Calculations on rhombohedral Nb2Si3C5 (space group #160) (-1% axial strain in the [0001] direction) with revTPSS yield a density of states N(E) averaged over approximately EF ± 0.2 eV of 0.335 states/eV per atom.
With DFT-r2SCAN, we obtain for CsMgF3 (space group Pm-3m) (+3% uniaxial strain along [111], other dimensions held) a hole effective mass mh* harmonically averaged over directions of 1.347 m_0.
Calculations on tetragonal NbMoRu2 (space group #123) ((100) biaxial strain, ε = +0.75%) with DFT-PBEsol yield a V/N of 15.0 Å³ per atom.
With PBE+D3(BJ), we obtain for trigonal TiMo2S3Se3 (space group #156) a V/N of 18.6 Å³ per atom.
Calculations on triclinic ordered Zr0.25Ti0.75O2 (space group #1) with DFT (LDA) yield a V/N of 11.7 Å³ per atom.
Calculations on rock-salt tin telluride ((001) biaxial strain, ε = +2%) with DFT-PBEsol (remark: without LO-TO splitting) yield a highest Γ-point phonon frequency of 27 cm^-1. As measured, unstrained SnTe (rock salt, Fm-3m) has a zone-centre TO phonon of 3.2 meV (4 K).
With PET-OMat-S (machine-learned potential), we obtain for orthorhombic Nb2O5 (niobium pentoxide) (space group #25) a V/N of 13.0 Å³ per atom. Measurements on Nb2O5 (C2/c) find a volume of 11.91 Å³/atom (diffraction).
Calculations on alpha-molybdenum diboride (space group #191) (under biaxial strain of -3% in the (0001) plane, other dimensions fixed) with BLYP yield a lowest zone-center optical phonon frequency (negative if imaginary) of 278.7 cm^-1.
Calculations on trigonal Ge2Sc2Te5 (space group #164) with rVV10 yield a V/N of 29.8 Å³ per atom.
Calculations on tetragonal SrTiO3 (space group I4/mcm) with DFT-r2SCAN yield a crystallographic density Dx of 5.088 g/cc, an average nearest-neighbor distance of 2.103 angstrom, a lattice parameter along the a axis of 5.528 angstrom, a c of 7.839 angstrom and an average of the 6 shortest interatomic distances from the Ti site of 1.959 angstrom. In experiments on it, a = 5.511, c = 7.796 Å (diffraction). In experiments on SrTiO3 (Pm-3m), the density is 5.123 g/cm³ (298 K).
With DFT-PBE, we obtain for 24R-silicon carbide (at p = 4 GPa) a lattice parameter along the a axis of 3.077 angstrom, a c of 60.36 angstrom, a crystallographic density Dx of 3.230 g/cc, an average nearest-neighbor distance of 1.884 angstrom, a minimum distance from Si to its nearest neighbors of 1.883 angstrom and a distance from silicon to the furthest atom in its first coordination sphere of 1.891 angstrom. As measured, SiC (21R, R3m) at ambient pressure has a = 3.073, c = 52.78 Å. As measured, SiC (6H, P63mc) at ambient pressure has a density of 3.21 g/cm³ (calculated from cell, X-ray).
With DFT-PBEsol, we obtain for rock-salt titanium carbide (space group #225) a lattice parameter along the a axis of 4.293 angstrom, a crystallographic density Dx of 5.026 g/cc and an average nearest-neighbor distance of 2.147 angstrom. Measurements on it find a = 4.32 Å and a density of 4.92 g/cm³ (cubic, theoretical).